compound; space group; case; method; remark; result; lab value
CSi₉; R3m; -; MACE-MPA-0 (machine-learned potential); -; atomic volume 18.5 Å³/atom; -
Sc₂RuAlO₆; I4/m; -; MACE-MPA-0 (machine-learned potential); without LO-TO splitting; ω_max(Γ) 805 cm⁻¹; -
ordered Mg₀.₅Zn₀.₅S₀.₇₅Se₀.₂₅; P1; ordered P1 structure with 50% unlike-atom pairs; r²SCAN; -; "density 3.368 g/cm³; mean distance to the closest neighbouring atom 2.379 Å; cell parameter a 6.840 Å; lattice parameter b 7.900 Å; lattice constant c 7.915 Å"; -
SrPb₃; Pm-3m; (001) biaxial strain, ε_∥ = -3%, ε_⊥ = 0; GGA-PBEsol; doubtful; "DOS within ~0.2 eV of E_F 0.372 states/eV per atom; mean Fermi speed 4.889 10⁵ m/s; strain energy E_s 17.05 meV atom⁻¹"; -
Sc2YAlO6; P-6m2; -; vdW-DF-cx; -; calculated bandgap 3.39 eV; -
La6AlPb; P4/mmm; -; GGA-PBE; -; E_f -0.28 eV atom⁻¹; -
ordered W₀.₅Mo₀.₅O₃; Pmn2₁; biaxial ε_∥ = +1%, (010) plane; r²SCAN+rVV10; -; "hole effective mass (harmonic mean over directions) 1.794 m_0; strain energy E_s 2.238 meV atom⁻¹; mean in-plane stress (negative in compression) 3.001 GPa"; -
Al2O3; R3m; -3% biaxial strain in the (0001) plane; r²SCAN; -; min. optical phonon freq. at Γ (imag. as negative) 203.6 cm⁻¹; -
Ag₂YPS₄; C2/m; -; GGA-PBEsol; -; atomic volume 18.4 Å³/atom; -
Ni₂Cu₃Al₃; C2/m; -; GGA-PBEsol; -; E_f -0.30 eV atom⁻¹; -
CdS; P-6m2; -; r²SCAN+rVV10; -; atomic volume 20.7 Å³/atom; CdS (F-43m): volume 24.81 Å³/atom (diffraction)
orthorhombic BaBr₂; Pnma; -; r²SCAN; -; static dielectric constant κ 10.4; -
ordered Hf₀.₈Zr₀.₂S₂; -; sheet, uniaxial ΔL/L_0 = +3% along the in-plane direction orthogonal to a shortest lattice vector; LDA; -; E_vac − E_CBM 5.43 eV; -
Ba₃Si₆N₂O₁₂; P-3; -; GGA-PBEsol; -; effective mass of electrons 0.47 m_0; -
Pb₂TlNbO₆; Amm2; -; GGA-PBE; doubtful; hole effective mass (harmonic mean over directions) 1.027 m_0; -
ordered Cd₂Sn₀.₅Si₀.₅O₄; I-4; under uniaxial strain of -1.5% in the [001] direction; GGA-PBE; -; atomic volume 15.1 Å³/atom; -